First-principles data

## Ca2 In1 O6 Ru1 in P2_1/c, monoclinic
r2SCAN results
gap slope with pressure: 1.9 meV/GPa
calculated gap slope with log volume: -0.30 eV
calculated least direct gap slope with log volume: -0.33 eV
log moment slope with log volume: 0.09
hydrostatic bulk modulus: 163 GPa

## Ba1 Ni1 O5 Sm2 in Immm, orthorhombic
r²SCAN+U results
remark: 4f levels left out; 4f moments left out
gap slope with pressure: -31.7 meV/GPa
calculated gap slope with log volume: 4.36 eV
calculated least direct gap slope with log volume: 4.33 eV
log moment slope with log volume: 0.04
hydrostatic bulk modulus: 138 GPa

## PrAlH6 in R-3m
r2SCAN results
remark: 4f levels left out
gap slope with pressure: 19.1 meV/GPa
calculated gap slope with log volume: -1.36 eV
calculated least direct gap slope with log volume: -0.55 eV
hydrostatic bulk modulus: 71.0 GPa

## Cu6 Mo1 O8 in Pm-3, cubic
r²SCAN+U results
gap slope with pressure: 7.0 meV/GPa
calculated gap slope with log volume: -1.11 eV
calculated least direct gap slope with log volume: -1.17 eV
log moment slope with log volume: 0.23
hydrostatic bulk modulus: 159 GPa

## CaPdO3 in P6322
r2SCAN results
gap slope with pressure: 5.8 meV/GPa
calculated gap slope with log volume: -0.60 eV
calculated least direct gap slope with log volume: -0.24 eV
hydrostatic bulk modulus: 102 GPa

## perovskite FeTiO3 in Pnma
r²SCAN+U results
gap slope with pressure: -4.5 meV/GPa
calculated gap slope with log volume: 0.98 eV
calculated least direct gap slope with log volume: 0.84 eV
log moment slope with log volume: 0.08
hydrostatic bulk modulus: 216 GPa
observed: FeTiO3 (ilmenite, R-3): bulk modulus = 170 GPa (298 K)

## C7H14Br2O3 in Pmn2_1, orthorhombic
r²SCAN+rVV10 results
gap slope with pressure: 10.5 meV/GPa
calculated gap slope with log volume: -0.10 eV
calculated least direct gap slope with log volume: -0.87 eV
hydrostatic bulk modulus: 9.9 GPa

## Ga1 Mo4 S4 Te4 in F-43m, cubic
r2SCAN results
gap slope with pressure: -24.3 meV/GPa
calculated gap slope with log volume: 1.51 eV
calculated least direct gap slope with log volume: 0.56 eV
log moment slope with log volume: 0.47
hydrostatic bulk modulus: 62.2 GPa

## LaMoO4 in I41/a
r²SCAN+U results
gap slope with pressure: -15.0 meV/GPa
calculated gap slope with log volume: 1.78 eV
calculated least direct gap slope with log volume: 1.42 eV
log moment slope with log volume: 0.05
hydrostatic bulk modulus: 118 GPa

## orthorhombic DyCrO3
r²SCAN+U results
remark: 4f levels left out; 4f moments left out
gap slope with pressure: 3.3 meV/GPa
calculated gap slope with log volume: -0.69 eV
log moment slope with log volume: 0.26
hydrostatic bulk modulus: 211 GPa

## O2 Zr1 in Pnma, orthorhombic
r2SCAN results
gap slope with pressure: 10.7 meV/GPa
calculated gap slope with log volume: -1.71 eV
calculated least direct gap slope with log volume: -1.71 eV
hydrostatic bulk modulus: 159 GPa
observed: bulk modulus = 332 GPa (cotunnite, high-pressure phase)

## Rb4Au6S5 in P-62c
r²SCAN+rVV10 results
gap slope with pressure: -48.3 meV/GPa
calculated gap slope with log volume: 1.10 eV
calculated least direct gap slope with log volume: 1.10 eV
hydrostatic bulk modulus: 22.7 GPa

## Mn1 O6 Sr2 Zr1 in Fm-3m, cubic
r²SCAN+U results
gap slope with pressure: 44.1 meV/GPa
calculated gap slope with log volume: -7.90 eV
calculated least direct gap slope with log volume: -7.90 eV
log moment slope with log volume: 0.46
hydrostatic bulk modulus: 179 GPa

## Cu3 Ge1 O10 P2 in P2_1/m, monoclinic
r2SCAN results
gap slope with pressure: -24.4 meV/GPa
calculated gap slope with log volume: 2.09 eV
calculated least direct gap slope with log volume: 2.30 eV
log moment slope with log volume: 0.04
hydrostatic bulk modulus: 85.6 GPa

## Cd1 K2 O2 in Pbcn, orthorhombic
r2SCAN results
gap slope with pressure: 52.9 meV/GPa
calculated gap slope with log volume: -2.43 eV
calculated least direct gap slope with log volume: -2.69 eV
hydrostatic bulk modulus: 46.0 GPa

## S1 Sn1 in Cmcm, orthorhombic
r²SCAN+rVV10 results
gap slope with pressure: -331 meV/GPa
calculated gap slope with log volume: 5.41 eV
calculated least direct gap slope with log volume: 1.46 eV
hydrostatic bulk modulus: 16.3 GPa
observed: S1 Sn1 (Pnma): bulk modulus = 36.6 GPa (synchrotron powder XRD under pressure)

## C20H20N6NiO10 in P-1, triclinic
r²SCAN+rVV10 results
gap slope with pressure: -97.8 meV/GPa
calculated gap slope with log volume: 1.76 eV
calculated least direct gap slope with log volume: 1.56 eV
hydrostatic bulk modulus: 18.0 GPa

## 2H-CuScO2 in P6_3/mmc, hexagonal
r2SCAN results
gap slope with pressure: -1.5 meV/GPa
calculated gap slope with log volume: 0.21 eV
calculated least direct gap slope with log volume: 0.41 eV
hydrostatic bulk modulus: 143 GPa

## Al1 Cd2 Li1 Te4 in I-4, tetragonal
r²SCAN+rVV10 results
gap slope with pressure: 97.3 meV/GPa
calculated gap slope with log volume: -3.62 eV
calculated least direct gap slope with log volume: -3.62 eV
hydrostatic bulk modulus: 37.2 GPa

## BaTaO2N in P4/mmm
r2SCAN results
gap slope with pressure: -7.7 meV/GPa
calculated gap slope with log volume: 1.57 eV
calculated least direct gap slope with log volume: 1.57 eV
hydrostatic bulk modulus: 204 GPa

## Cl12 Ni1 Sc7 in R-3, rhombohedral
r2SCAN results
gap slope with pressure: -12.1 meV/GPa
calculated gap slope with log volume: 0.38 eV
calculated least direct gap slope with log volume: -0.75 eV
log moment slope with log volume: 0.01
hydrostatic bulk modulus: 31.4 GPa

## ordered SrTe0.5S0.5 in P6_3/mmc, hexagonal
r²SCAN+rVV10 results
gap slope with pressure: -60.1 meV/GPa
calculated gap slope with log volume: 2.65 eV
calculated least direct gap slope with log volume: 1.83 eV
hydrostatic bulk modulus: 44.0 GPa

## Mn2 O14 P4 Si1 in C2/c, monoclinic
r²SCAN+U results
gap slope with pressure: -21.0 meV/GPa
calculated gap slope with log volume: 1.21 eV
calculated least direct gap slope with log volume: 1.63 eV
log moment slope with log volume: 0.01
hydrostatic bulk modulus: 57.6 GPa

## Al1 In1 P2 S8 in P222, orthorhombic
r²SCAN+rVV10 results
gap slope with pressure: 45.9 meV/GPa
calculated gap slope with log volume: -0.44 eV
calculated least direct gap slope with log volume: -0.51 eV
hydrostatic bulk modulus: 9.7 GPa